Calculated properties

With hybrid DFT (HSE06), we obtain for As2CdPb (I-42d, No. 122) (lattice fixed to that of CdSnAs2) a theoretical band-gap energy of 0.00 eV.
With HISS, we obtain for WC-type niobium nitride a theoretical band-gap energy of 0.00 eV. When NbN (δ, cubic, Fm-3m) is measured, the band gap is 0 eV (a metal, no gap).
With hybrid DFT (HSE06), we obtain for CdHgTe2 (P-4m2) a theoretical band-gap energy of 0.69 eV.
With HISS+SOC, we obtain for tantalum tetratelluride (P4/mcc, No. 124) (uniaxially strained by +1.6% along [001], zero transverse strain) a theoretical band-gap energy of 0.00 eV. Experimentally, unstrained TaTe4 (P4/mcc) has a band gap of 0 eV (metallic, no gap).
With HSEsol, we obtain for ZnHgTi2O6 (R3) (+2.4% uniaxial strain along [0001]) a theoretical band-gap energy of 3.77 eV.
Calculations on calcium iodide (P-62m, No. 189) with hybrid DFT (HSE06) yield a theoretical band-gap energy of 3.85 eV. In experiments on CaI2 (P-3m1), the band gap is 6.0 eV.
Calculations on AsGeMgP (I212121, No. 24) with hybrid DFT (HSE06) yield a theoretical band-gap energy of 1.98 eV.
Calculations on AsMg2PSr (P3m1, No. 156) with hybrid DFT (HSE06) yield a theoretical band-gap energy of 2.00 eV.
Calculations on α-nitrogen (N) (at 4.5 GPa) with HSE06+D3 yield a theoretical band-gap energy of 8.77 eV. Experiment gives N2 (Pa-3) an optical gap of 8.5 eV (film, 6 K, VUV absorption).
With DFT (PBEsol), we obtain for CdH6IrLi (F-43m, No. 216) a theoretical band-gap energy of 3.02 eV.
Calculations on Co2PtPd (P4/mmm) with hybrid DFT (HSE06) (remark: doubtful: the cell isn't fully relaxed) yield a theoretical band-gap energy of 0.00 eV.
With rVV10, we obtain for Hf2S2Se4Sn (P3m1, No. 156) (under uniaxial strain of -2% in the [11-20] direction) a theoretical band-gap energy of 0.17 eV.
With SCAN, we obtain for Au2CaMg (P4/mmm, No. 123) a theoretical band-gap energy of 0.00 eV.
Calculations on glaserite-type K3O8ScV2 with DSH yield a theoretical band-gap energy of 6.92 eV.
Calculations on BrCl2Cs3I3K3 (Cm, No. 8) with DFT (PBEsol) yield a theoretical band-gap energy of 3.81 eV.
Calculations on AuTaTi2 (Ama2, No. 40) (lattice fixed to that of Ti2VAu) with BEEF-vdW yield a theoretical band-gap energy of 0.00 eV.
With LAK, we obtain for Ba2CdO6Ru (C2/m, No. 12) a theoretical band-gap energy of 0.00 eV.
Calculations on BaMg2O3 (Immm, No. 71) with DFT (PBEsol) yield a theoretical band-gap energy of 3.13 eV.
With r2SCAN+D4, we obtain for Al3As3In2P2 (R3m, No. 160) (+1% biaxial strain parallel to (0001)) a theoretical band-gap energy of 1.85 eV.
With PBEsol+SOC, we obtain for CuSSb (Pmn21, No. 31) a theoretical band-gap energy of 0.00 eV.
With hybrid DFT (HSE06), we obtain for CsKNaAu3Bi2 (R3m) a theoretical band-gap energy of 1.20 eV.
With hybrid DFT (HSE06), we obtain for Al2Ti5 (C2/m, No. 12) a theoretical band-gap energy of 0.00 eV.
Calculations on AgKO3SZn3 (Cm, No. 8) with GW (G0W0 from PBE) yield a theoretical band-gap energy of 1.60 eV.
Calculations on Si2Sn (I-4m2, No. 119) (-1% biaxial strain parallel to (001)) with evGW0@r2SCAN yield a theoretical band-gap energy of 0.74 eV.
Calculations on TiZnZr (P4/nmm, No. 129) (lattice fixed to that of ZrTiCu) with hybrid DFT (HSE06) yield a theoretical band-gap energy of 0.00 eV.
With LMBJ, we obtain for CdMgSe3Zn (R3m, No. 160) a theoretical band-gap energy of 2.47 eV.
With hybrid DFT (HSE06), we obtain for Cs2PdH4 (P42/mnm) (+1.2% uniaxial strain along [001]) a theoretical band-gap energy of 4.18 eV.
Calculations on In4Ga3P7 (R3m) with HISS yield a theoretical band-gap energy of 1.87 eV.
Calculations on c-boron phosphide with hybrid DFT (HSE06) yield a theoretical band-gap energy of 2.05 eV. In experiments on it, the band gap is 2.0 eV (zinc blende).
With LDA+SOC, we obtain for AlCo3 (Fm-3m, No. 225) a theoretical band-gap energy of 0.00 eV.
Calculations on Y3ScIr4 (P4/mmm) with DFT (LDA) yield a theoretical band-gap energy of 0.00 eV.
With BEEF-vdW, we obtain for GaSiY2 (Pm, No. 6) a theoretical band-gap energy of 0.00 eV.